DFT-PBEsol run on perovskite-type YRh₃B, compare: elements finished: volume V from the PBE functional revised for solids (PBEsol) = 14.29 Å3/atom, PBEsol formation enthalpy ΔHf at 0 K = -0.780 eV per atom, highest PBEsol on-site magnetic moment = 0.00 μB [observed: volume = 14.44 Å³/atom (diffraction)]
DFT-r2SCAN run on Zr₄NbN₄ in I4/m finished: net magnetization = 0.00 μB per atom
a search for surface states (r2SCAN) run on CaZn₂As₂ in P-3m1 (remark: may differ on a face or cut of like energy) finished: calculated extent of unoccupied surface states into the band gap = 0.00 eV, calculated extent of occupied surface states into the band gap = 0.00 eV, calculated energy range of the band gap covered by surface states = 0.00 eV
DFT-r2SCAN run on YWN₂ in Pnma finished: elongation of the crystal's equilibrium form = 1.07, flatness of the Wulff construction = 1.094, dominant facet family's share of the equilibrium crystal shape (ECS) area = 19 %, Wulff-shape surface energy Σγ_hkl A_hkl/ΣA_hkl = 1.89 J/m2, formation energy of a 5 nm nanoparticle = -1.080 eV per atom, sphericity of the Wulff shape = 0.95
r2SCAN+rVV10 run on Ag₁₆Cd₇Ge₈NbTe₈Se₂₄ in Cm finished: E_f = -0.27 eV per atom
HSEsol run on Pb₃TiO₅ in P2₁ finished: net magnetization = 0.00 μB per atom
DFT-r2SCAN run on C₂N₂(010) slab in Pbca finished: specific surface energy = 0.05 J/m2
DFT-HSE06 run on Sr3Ga2O6 in P21/c finished: E_f = -2.46 eV per atom